First-principles data

crystal & space group & case & experiment & theory & remark & top zone-centre optical mode [cm⁻¹] \\
\hline
Sb$_{2}$Te$_{3}$ & - & nanosheet, +1% biaxial strain in its plane & - & PBE & without LO-TO splitting & 166 \\
ordered Sn$_{0.1875}$Si$_{0.3125}$Ge$_{0.5}$ & Cm, monoclinic & Cm order with 50% unlike pairs & - & PET-OMat-S (machine-learned potential) & without LO-TO splitting & 379 \\
NiAg$_{3}$ & Pm$\bar{3}$m, cubic & - & - & PET-OMat-S (machine-learned potential) & without LO-TO splitting & 185 \\
ordered Si$_{0.375}$Ge$_{0.625}$ & Pmm2, orthorhombic & +0.75% biaxial strain in the (100) plane & - & r2SCAN & without LO-TO splitting & 459 \\
MgPb & Pmma & -1.5% biaxial strain in the (001) plane & - & MACE-MPA-0 (machine-learned potential) & without LO-TO splitting & 170 \\
Hf$_{3}$Ru$_{2}$CoAs$_{3}$ & Amm2, orthorhombic & - & - & MACE-MPA-0 (machine-learned potential) & without LO-TO splitting & 249 \\
ordered In$_{0.5}$Ga$_{0.5}$S & R3m, rhombohedral & -1% biaxial strain in the (0001) plane & - & PBE+D3(BJ) & without LO-TO splitting & 330 \\
La$_{2}$Ni$_{8}$ZnGa & P$\bar{6}$m2, hexagonal & - & - & MACE-MPA-0 (machine-learned potential) & without LO-TO splitting & 279 \\
Hg$_{3}$Bi$_{2}$ & P$\bar{3}$m1, trigonal & - & - & PET-OMat-S (machine-learned potential) & without LO-TO splitting & 81 \\
ordered Ta$_{0.5}$Nb$_{0.5}$P & Imm2, orthorhombic & +1% uniaxial strain along [100], other dimensions held & - & MACE-MPA-0 (machine-learned potential) & without LO-TO splitting & 303 \\
LiCu$_{3}$O$_{2}$ & R$\bar{3}$m, rhombohedral & - & - & PBEsol & without LO-TO splitting & 747 \\
RuCoNi$_{2}$Si$_{8}$ & P2/m, monoclinic & - & - & PET-OMat-S (machine-learned potential) & without LO-TO splitting & 379 \\
KPbCl3 & Pm-3m & - & - & PBEsol & without LO-TO splitting & 145 \\
rutile SnO$_{2}$ & - & +1.2% shear strain between [001] and [100] & unstrained SnO2 (P42/mnm): highest zone-centre phonon 781 cm⁻¹ (Raman) & PBEsol & without LO-TO splitting & 733 \\
ScTaO4 & Pc & - & - & PBEsol & without LO-TO splitting & 792 \\
WNi & P4/mmm, tetragonal & +1.6% biaxial strain in the (001) plane, other dimensions held & - & r2SCAN & without LO-TO splitting & 203 \\